DFT results

Calculations on ordered Cs₁.₅K₀.₅AuAs₀.₅P₀.₅ [Pm, #6] (-1% biaxial strain in the (001) plane) with PBEsol (remark: doubtful) yield an average high-frequency dielectric constant of 7.550 and an orientationally averaged refractive index in the long-wavelength limit of 2.748. Measurements on GaAl2N3 (alloy, P63mc) find a band gap of 4.87 eV (film, optical transmittance and reflectance). Calculations on gallium aluminum nitride (GaAl₂N₃) [I4̄m2, #119] (-3% biaxial strain in the (001) plane) with HSE06@PBE yield a computed energy gap of 4.34 eV. Calculations on Tl4SiGe3P4 [Cm] with optB86b-vdW yield an electronic DOS in a window of about ±0.4 eV centered on the Fermi energy of 0.066 states/eV per atom. Calculations on YScAsTe [R3m, #160] with HISS yield an average volume per atom of 24.7 Å^3/atom. Calculations on the V-Fe-Pd compound V₂FePd₅ [I4/mmm, #139] with PBEsol yield a c13 of 159.3 GPa, a c33 of 301.6 GPa, a c44 of 112.4 GPa, a maximum local spin moment of 3.250 Bohr magnetons, a VRH Poisson's ratio of 0.320 and a v_L (polycrystal) of 5.545 km/s. With MACE-MPA-0 (machine-learned potential), we obtain for AuInSn [Pmn21] a bulk modulus B_0 of 49 GPa. With PET-OMat-S (machine-learned potential), we obtain for magnesium hafnium nitride (MgHfN₂) [I4₁/amd, #141] (+3.6% uniaxial strain along [100]) an average volume per atom of 11.5 Å^3/atom. With PBEsol, we obtain for Zr₃PdPt₂Zn₃In₃ [Imm2, #44] (remark: without LO-TO splitting) a highest phonon wavenumber at q = 0 (without LO–TO splitting) of 206 1/cm. With PET-MAD-S 1.6 (machine-learned potential), we obtain for ordered NbW₀.₅Mo₀.₅ [C2/m, #12] a bulk modulus B_0 of 162 GPa. Measurements on SrZnO2 (Pnma) find a band gap of 3.95 eV (nanostructure, optical absorption edge). With TASK, we obtain for SrZnO2 [R-3m] (+2% biaxial strain in the (10-10) plane, other dimensions held) a computed E_g (direct) of 4.342 eV. With PET-OMat-S (machine-learned potential), we obtain for ordered ErP₀.₂₅Sb₀.₇₅ [Cmmm, #65] (remark: without LO-TO splitting) a highest phonon wavenumber at q = 0 (without LO–TO splitting) of 226 1/cm. With HSE06, we obtain for SrLaNO [R3m, #160] a computed energy gap of 2.68 eV. Calculations on titanium aluminum carbide (Ti₆Al₂C) [P4/mmm, #123] with PET-MAD-S 1.6 (machine-learned potential) yield a minimum optical phonon frequency ω_min at the Γ point (imaginary modes negative) of 165.8 1/cm. With HISS, we obtain for scandium indium zirconium oxide (ScInZr₂O₄) [Cmmm, #65] an electronic DOS in a window of about ±0.2 eV centered on the Fermi energy of 0.285 states/eV per atom. With rSCAN, we obtain for hafnium titanium oxide (Hf₂Ti₂O) [P4/mmm, #123] (+1% uniaxial strain along [110]) an average volume per atom of 16.1 Å^3/atom. With PBEsol, we obtain for Y3AuCu2 [P4/mmm] a minimum optical phonon frequency ω_min at the Γ point (imaginary modes negative) of 58.92 1/cm, a phonon contribution to the basal-plane electrical resistivity at room temperature of 22.65 μΩ·cm, a c-axis ρ_e-ph at room temperature of 28.80 μΩ·cm, an electron-phonon coupling constant λ of 0.444 and an electronic mean free path at room temperature of 5.485 nm. Calculations on aluminum tin telluride (AlSnTe₃) [P3̄1m, #162] (+2% biaxial strain in the (0001) plane) with HSE06 yield a computed energy gap of 0.76 eV. Calculations on ordered PdAl₀.₇₅In₁.₂₅ [P4̄3m, #215] with HSE06 (remark: doubtful: it includes the strain energy of another functional's geometry) yield an energy relative to the composition-weighted average of PdAl₂ and PdIn₂ in their Fm3̄m forms of 57.54 meV atom⁻¹. Experimentally, N2 (Pa-3) at ambient pressure has a highest zone-centre phonon of 2328 cm⁻¹ (Raman). Calculations on N [P-1] (at 2 GPa) with HSE06+D3 (remark: doubtful: the differences between the cells may be largely numerical noise or rounding; without LO-TO splitting) yield a highest phonon wavenumber at q = 0 (without LO–TO splitting) of 2561 1/cm. Calculations on Li2InO2F [P-3m1] with PBEsol yield a static ε_r of 21.7. Calculations on Ca2La2O2S3 [C2/m] with PBEsol (remark: doubtful: it relaxed to a cell whose proportions differ from the given one's by over 8%) yield an enthalpy of formation of -2.60 eV/atom. With PBEsol, we obtain for KBa₂O₆At [R3̄, #148] (remark: without LO-TO splitting) a highest phonon wavenumber at q = 0 (without LO–TO splitting) of 641 1/cm. With PBEsol, we obtain for SrBeSbH [P3m1, #156] (-3% uniaxial strain along [0001]) a minimum optical phonon frequency ω_min at the Γ point (imaginary modes negative) of 132.4 1/cm. With r²SCAN, we obtain for VWCN [Pmn2₁, #31] (remark: doubtful) an electron-phonon coupling constant λ of 0.092 and an electronic mean free path at room temperature of 27.11 nm. With rev-vdW-DF2, we obtain for HgGaSSe [R3m, #160] an electronic DOS in a window of about ±0.2 eV centered on the Fermi energy of 0.566 states/eV per atom. Calculations on the Mg-Sc-Pd compound MgSc₂Pd₃ [P4/mmm, #123] (+3.6% uniaxial strain along [110], other dimensions held) with mBEEF (remark: doubtful) yield an electronic DOS in a window of about ±0.2 eV centered on the Fermi energy of 0.466 states/eV per atom. With rSCAN, we obtain for lithium yttrium nickel silicide (LiYNiSi) [F4̄3m, #216] (on the lattice of LiYPdSi) a total magnetic moment per atom of 0.00 μB/atom. With LDA, we obtain for ordered In₀.₅Al₀.₂₅Ga₀.₂₅Se [P1, #1] (+0.8% biaxial strain in the (001) plane) a computed energy gap of 0.43 eV. With PBEsol, we obtain for the Mg-La-Pd compound Mg₂La₂Pd [I4/mmm, #139] (+1.5% biaxial strain in the (001) plane) (remark: doubtful) an electronic DOS in a window of about ±0.2 eV centered on the Fermi energy of 0.851 states/eV per atom. With evGW0@r2SCAN, we obtain for ordered Al₀.₅In₀.₅O [I4mm, #107] a computed energy gap of 4.03 eV. Calculations on Cd4SnTe5 [Immm] with LDA yield an enthalpy of formation of -0.28 eV/atom. Calculations on sodium beryllium antimonide (NaBeSb) [P4/nmm, #129] with r²SCAN yield a lattice thermal conductivity at room temperature, averaged over x, y and z of 4.409 W m-1 K-1, a lattice thermal conductivity κ_⊥ (normal to c) at room temperature of 5.667 W m-1 K-1, a lattice thermal conductivity κ_L along c at room temperature of 1.893 W m-1 K-1 and an average κ_L at room temperature (isotopically pure) of 4.433 W m-1 K-1.